cubic InTe [No. 225] by optB88-vdW (remark: without LO-TO splitting) → top zone-centre optical mode 80 cm^-1
hexagonal YCo₃B₂ [No. 191] by r2SCAN → cohesive energy 5.50 eV/atom
monoclinic K₂SiO₃ [No. 14] by PBE0 (remark: it relaxed far from the starting structure) → cell volume per atom 17.2 A^3/atom [experimental value: volume = 16.80 Å³/atom (diffraction)]
rock-salt YN [No. 225], structure from r2SCAN relaxation by r²SCANh → calculated Eg (direct) 1.57 eV [experimental value: smallest direct gap = 1.45 eV (powder, optical absorption edge)]
rock-salt EuSe [Fm-3m] by vdW-DF3-opt2 → cell volume per atom 27.4 A^3/atom [experimental value: volume = 29.66 Å³/atom (diffraction)]
rutile-type NiF₂ by r²SCAN+rVV10 → unit-cell parameter a 4.627 Å, lattice parameter c 3.055 Å [experimental value: a = 4.65, c = 3.083 Å (rutile)]
KF [Fm-3m] by rev-vdW-DF2 → calculated Eg (direct) 6.09 eV [experimental value: band gap = 11.0 eV]
yttrium gallium garnet (Y₃Ga₅O₁₂) by r2SCAN → cell volume per atom 11.6 A^3/atom [experimental value: volume = 11.55 Å³/atom (diffraction)]
brannerite-type MgV₂O₆ by vdW-DF2 (remark: it relaxed far from the starting structure) → calculated Eg (direct) 2.59 eV
B11 TiAg by revPBE → unit-cell parameter a 2.942 Å, lattice parameter c 8.288 Å [experimental value: a = 4.11 Å (tP4)]
tetragonal Sr₂CuO₂Br₂ [No. 139] by revPBE (remark: it relaxed far from the starting structure) → cell volume per atom 27.3 A^3/atom [experimental value: volume = 19.50 Å³/atom (diffraction)]
rock-salt BaSe by PBE0 (remark: of the electrons alone, at long wavelengths) → RI 2.15, birefringence 0.000 [experimental value: refractive index = 2.268 (B1, at 589 nm)]
orthorhombic BaI₂ [No. 62] by PBE0 → calculated Eg (direct) 5.12 eV
OsSe2 [Pa-3] by OFR2 → cell volume per atom 17.6 A^3/atom [experimental value: volume = 17.52 Å³/atom (diffraction)]
C15 LaPt₂ by r²SCAN+D4 → unit-cell parameter a 7.799 Å [experimental value: a = 7.781 Å (diffraction)]
rhombohedral Ce₁₅B₈N₂₅ [No. 167] by RPBE → m_spin(Ce) 0.46 μ_B